Calculations on LaYAsSb in R3m with PBEsol yield a θ_D from elastic constants of 270.4 K.
With PBEsol, we obtain for MgLaIrGe2 in F222 (I-4m2 order) a near-Fermi-level density of states (DOS, window half-width ≈ 0.4 eV) of 0.492 states/eV per atom.
With r2SCAN, we obtain for ordered Cd₀.₄Mg₀.₆S₀.₆Se₀.₄ in Imm2 (+1.6% biaxial strain in the (010) plane, other dimensions held) an average nearest-neighbour interatomic distance of 2.527 Å, a smallest first-neighbour distance of cadmium of 2.580 Å and a d_max from Cd to its first coordination shell of 2.662 Å.
Calculations on KSmS₂ in R3̄m with MACE-MPA-0 (machine-learned potential) yield a mean atomic volume of 27.5 Å³/atom. Experimentally, KSmS2 (R-3m) has a volume of 26.78 Å³/atom (293 K, diffraction).
With rev-vdW-DF2, we obtain for cinnabar-type HgSe (at 1 GPa) (remark: without LO-TO splitting) a highest-frequency Γ mode without LO–TO splitting of 203 cm⁻¹. Measurements on HgSe (F-43m) at ambient pressure find a highest zone-centre phonon of 133 cm⁻¹ (90 K, Raman scattering).
Calculations on USrO4 in R-3m with r2SCAN yield a density of 7.857 g/cc, an average nearest-neighbour interatomic distance of 2.178 Å, an a-axis lattice constant of 3.921 Å, a lattice parameter c of 18.55 Å and a ⟨d⟩ from the Sr site to its 8 NNs of 2.545 Å. In the lab, it shows a = 3.99, c = 18.37 Å.
Calculations on VNi2Si in P21/m (at 20 GPa) with SCAN+rVV10 yield a R at 589 nm of 56.69 %, an optical constant n at 589 nm of 3.680, an imaginary part of the refractive index at 589 nm of 3.476, an optical constant n at 193 nm of 1.856 and an imaginary part of the refractive index at 193 nm of 2.023.
With rVV10, we obtain for SrBi₄O₆Br₂ in I4/mmm a lowest ω_opt(Γ) (< 0 if imaginary) of 22.27 cm⁻¹.
With HSE06, we obtain for Ga4SbBi3 in R3m a theoretical bandgap energy of 0.00 eV.
With PBEsol, we obtain for CsTlHg₂Sb₂ in P3̄m1 a ΔH_f of -0.18 eV per atom.
Calculations on TaGeW2Si2 in Amm2 with PBEsol yield a mean atomic volume of 14.9 Å³/atom.
With PBEsol, we obtain for HfZr₂Pt₄Ge₂Si₂ in Immm a ΔH_f of -0.96 eV per atom.